Computed values

Formula & Space group & Case & Theory & Remark & Result & observed \\
\hline
I-Cu2WS4 & I-42m & - & r2SCAN+rVV10 & - & enthalpy of formation -0.59 eV atom⁻¹ & - \\
tetragonal AlN & P4$_{2}$/mnm & - & hybrid DFT (HSE06) & doubtful: it includes the strain energy of another functional's geometry & enthalpy of formation -1.53 eV atom⁻¹ & AlN (P63mc): formation enthalpy -318 kJ/mol (298.15 K) \\
CaNbO3 & R-3c & - & DFT (r2SCAN) & - & cell volume per atom 12.4 Å^3/atom & - \\
CuIn & P6/mmm & - & PET-OMat-S (machine-learned potential) & - & enthalpy of formation -0.01 eV atom⁻¹ & - \\
rhombohedral ordered Mg$_{0.8}$Hg$_{0.2}$S$_{0.2}$Se$_{0.8}$ & R3m & - & MN15 & - & theoretical band gap 2.97 eV & - \\
orthorhombic Zr$_{4}$LiCu & Cmmm & - & DFT-PBEsol & - & theoretical band gap 0.00 eV & - \\
orthorhombic LaScGa$_{2}$ & Cmmm & - & HISS & - & electronic DOS in a window of about ±0.4 eV centered on the Fermi energy 0.445 states/eV per atom & - \\
hexagonal Nb$_{3}$Mo$_{3}$Ge$_{2}$Si & P-62m & - & DFT (LDA) & - & cell volume per atom 15.3 Å^3/atom & - \\
trigonal Na$_{3}$ClF$_{2}$ & P-3m1 & - & hybrid DFT (HSE06) & without LO-TO splitting & ω$_{max}$(Γ) 322 cm-1 & - \\
orthorhombic WMoRuCu & Pmm2 & - & DFT (r2SCAN) & - & total EPC strength λ 0.871; electron mean free path at room temperature 3.266 nm & - \\
tetragonal GaAs & P4$_{2}$/mnm & +3.6% isotropic strain within the (001) plane & DFT (LDA) & without LO-TO splitting & ω$_{max}$(Γ) 270 cm-1 & unstrained GaAs (F-43m): highest zone-centre phonon 267.5 cm⁻¹ (zone-centre TO phonon) \\
tetragonal ordered Mg$_{0.5}$Hg$_{0.5}$S & P-4m2 & under 2 GPa pressure & DFT (LDA) & - & cell volume per atom 22.5 Å^3/atom & - \\
monoclinic Mg$_{2}$Ta$_{2}$O$_{7}$ & C2/m & - & hybrid DFT (HSE06) & - & enthalpy of formation -2.89 eV atom⁻¹ & - \\
rhombohedral Ba$_{2}$SiAl & R3m & in the unit cell of Ba$_{2}$GaAl & HISS & - & electronic DOS in a window of about ±0.2 eV centered on the Fermi energy 0.635 states/eV per atom; ⟨v$_{F}$⟩ 3.763 10⁵ m/s & - \\
palmierite-type Ba$_{3}$V$_{2}$O$_{8}$ & - & -1% isotropic strain within the (0001) plane & DFT-PBEsol & without LO-TO splitting & ω$_{max}$(Γ) 860 cm-1 & - \\
orthorhombic WTi$_{3}$C$_{4}$ & Pmm2 & - & HISS & - & electronic DOS in a window of about ±0.2 eV centered on the Fermi energy 0.500 states/eV per atom & - \\
rhombohedral ordered In$_{0.6}$Al$_{0.4}$As$_{0.2}$Sb$_{0.8}$ & R3m & - & DFT-PBEsol & without LO-TO splitting & ω$_{max}$(Γ) 343 cm-1 & - \\
hexagonal TaW$_{2}$VP$_{4}$ & P-6m2 & - & DFT-PBEsol & - & lowest q = 0 optical phonon frequency ν$_{opt}$ (minus sign if imaginary) 101.1 cm-1; phonon resistivity ρ$_{ph}$ perpendicular to c at room temperature 16.37 micro-ohm cm; total EPC strength λ 0.276; electron mean free path at room temperature 8.300 nm & - \\
CaRhNi & Imma & - & MS0 & - & electronic DOS in a window of about ±0.2 eV centered on the Fermi energy 0.682 states/eV per atom & - \\
tetragonal BaSrCa$_{2}$Sb$_{2}$O & I4mm & -1.2% isotropic strain within the (001) plane & hybrid DFT (HSE06) & - & cell volume per atom 28.8 Å^3/atom & - \\
tetragonal SrRuO$_{3}$ & I4/mcm & +1% axial strain in the [001] direction & r2SCAN+SOC & - & net spin moment 0.40 μB per atom & unstrained SrRuO3 (orthorhombic distorted perovskite (GdFeO3 type), Pnma): saturation moment per atom 0.28 μB (high-field magnetization) \\
triclinic PtSe$_{2}$Cl$_{6}$ & P-1 & - & PET-OMat-S+D3(BJ) (machine-learned potential) & - & lowest q = 0 optical phonon frequency ν$_{opt}$ (minus sign if imaginary) 38.07 cm-1 & - \\
monoclinic ordered BCl$_{1.5}$I$_{1.5}$ & Pm & - & rVV10 & - & enthalpy of formation -0.74 eV atom⁻¹ & - \\
Pb5SSe3Te & R3m & - & DFT-PBEsol & without LO-TO splitting & ω$_{max}$(Γ) 198 cm-1 & - \\